DFT results

- Si2GeO6 (C222), +2% biaxial strain in the (001) plane, other dimensions held: DFT (r2SCAN) (remark: doubtful) direction-averaged hole mass mh (harmonic mean) 2.860 m_e, elastic strain energy 8.435 meV per atom
- trigonal CdZnTe2 (P3m1, no. 156): GLLB-SC direction-averaged hole mass mh (harmonic mean) 0.242 m_e
- tetragonal Cs3CdBr5 (I4/mcm, no. 140), on the lattice of Cs3ZnBr5: DFT-LDA (remark: doubtful) direction-averaged hole mass mh (harmonic mean) 1.719 m_e
- 2H-AlCuO2, at 3 GPa: PBE+SOC (remark: doubtful) direction-averaged hole mass mh (harmonic mean) 5.247 m_e [lab value: AlCuO2 (delafossite 3R, R-3m) at ambient pressure: hole mass 0.6 m_e (single crystal, in the basal plane, 300 K, ARPES)]
- β-HfNI: PBE+D3(BJ) direction-averaged hole mass mh (harmonic mean) 0.537 m_e
- hexagonal WMoS2Se2 (P-6m2, no. 187): DFT (r2SCAN) direction-averaged hole mass mh (harmonic mean) 0.717 m_e
- tetragonal Sr3HfTi2O9 (P4/mmm, no. 123): DFT (PBEsol) direction-averaged hole mass mh (harmonic mean) 1.402 m_e
- Ge3Hf3N8 (P-6), -2% biaxial strain in the (0001) plane: DFT (PBEsol) direction-averaged hole mass mh (harmonic mean) 1.305 m_e
- Sc2YAlN4 (Cm): DFT-LDA direction-averaged hole mass mh (harmonic mean) 0.471 m_e
- trigonal Mg2ZnO3 (P-3m1, no. 164): revTPSS direction-averaged hole mass mh (harmonic mean) 1.039 m_e
- SnGeO2 (P21/m): rev-vdW-DF2 direction-averaged hole mass mh (harmonic mean) 0.561 m_e
- hexagonal GaB5N3P3 (P-6m2, no. 187), at 2 GPa: DFT-LDA direction-averaged hole mass mh (harmonic mean) 0.186 m_e